Computed values

Measurements on CeO2 (Fm-3m) find a static permittivity of 26 (bulk). We ran DFT (r2SCAN) on ceria (CeO$_{2}$) and found that its static relative permittivity is 29.
Experimentally, AlP (F-43m) has a static permittivity of 9.8 (compilation). When zinc-blende AlP in F-43m is calculated with DFT (LDA), the static relative permittivity is 10.
As measured, unstrained SrZrO3 (Pnma) has a static permittivity of 30 (ceramic, at 11 GHz). When orthorhombic perovskite SrZrO$_{3}$ in No. 62 (+2.25% shear strain between [010] and [100]) is calculated with DFT-PBEsol, the static relative permittivity is 38.
We ran DFT-PBEsol on Lu2Cl3I3 in P-6 and found that its static relative permittivity is 8.